Simulation summary

Q: What does HSE03 give for Ir substituting for Te in α-TeO2 (space group P41212) (12.5% Ir) (remark: doubtful)?
A: The theoretical width of the largest electronic gap close to E_F is 1.413 eV and the theoretical energy gap between occupied and unoccupied states is 1.102 eV.
As measured, TeO2 (P41212) has an optical gap of 3.69 eV (from a Tauc plot for an indirect gap, at room temperature, by diffuse reflectance, on a powder).

Q: What does HSE06+D3(BJ) give for La incorporated on the Ta sublattice (site 1 of 2) in monoclinic TaTe2 (space group C2/m, #12) (1/9 substitution) (remark: doubtful: it includes the strain energy of another functional's geometry)?
A: The substitution energy E_sub is -0.22 eV.

Q: What does PET-OMAD-S (machine-learned potential) give for Al5 As7 Ga3 P1 (space group Pm, #6)?
A: The G_H is 37.20 GPa, the Young's modulus (Voigt–Reuss–Hill average) is 94.33 GPa, the ν_H is 0.268 and the empirical Vickers hardness estimate is 5.618 GPa.

Task: estimate the hybrid DFT (HSE06) result for Ge incorporated on the vanadium sublattice in zircon-type LuVO4 (1/6 substitution) (remark: doubtful: it includes the strain energy of another functional's geometry).
Answer: substitution energy E_sub 5.99 eV

Q: What does hybrid DFT (HSE06) give for an Al2 Ga2 N1 P3(0 1 0) slab (space group Cm, #8) (9.1 Å slab)?
A: The theoretical bandgap energy is 1.75 eV.

Q: What does DFT-PBEsol give for an Al2 In1 Ni3(1 0 1) slab (space group P4/mmm, #123) (11.1 Å slab)?
A: The density of states within about 0.2 eV of the Fermi energy is 0.502 states/eV per atom.

Q: What does r2SCAN+D3(BJ) give for As substituting for S in Ag2Al2STe3 (space group C2) (1 in 4)?
A: The substitution energy E_sub is 2.07 eV.

Q: What does hybrid DFT (HSE06) give for B2PAs (space group I-42d)?
A: The theoretical width of the largest electronic gap close to E_F is 1.867 eV and the theoretical energy gap between occupied and unoccupied states is 1.867 eV.

Q: What does DFT (r2SCAN) give for a Cd5 S4 Te1(1 0 0) slab (space group I-4m2, #119) (4.2 Å slab)?
A: The valence band maximum below the vacuum level is 5.51 eV.

Task: estimate the hybrid DFT (HSE06) result for N2 Ti3 Zr1 (space group Amm2, #38).
Answer: theoretical bandgap energy 0.00 eV

Task: estimate the vdW-DF-C09 result for Pt5 Ru1 (space group P4/mmm, #123).
Answer: density of states within about 0.2 eV of the Fermi energy 1.392 states/eV per atom

Q: What does WC give for Ga2 Mg1 Pt2 (space group Pmmn, #59)?
A: The density of states within about 0.4 eV of the Fermi energy is 0.341 states/eV per atom.

Task: estimate the HSE12+SOC result for the (100) surface of YBiV2O8 (space group I-4m2) (10.8 Å film) (remark: doubtful: it includes the strain energy of another functional's geometry).
Answer: surface energy γ 0.41 J m⁻²

Task: estimate the HISS result for Cd6S5Se (space group C222).
Answer: hole eff. mass (directional harmonic avg.) 0.376 m0

Task: estimate the PBEsol+DMFT result for the neutral Ni vacancy (site 1 of 2) in I1 Li1 Ni2 O6 (space group R3, #146) (40 atoms per supercell).
Answer: maximum PM-phase persistent d-shell moment 1.868 μB and maximum equal-time d-shell moment 1.911 μB

Q: What does MACE-MPA-0 (machine-learned potential) give for a Ge2 Pd1 Pt3(0 1 0) slab (space group Pmc21, #26) (15.2 Å slab)?
A: The surface energy γ is 1.04 J m⁻².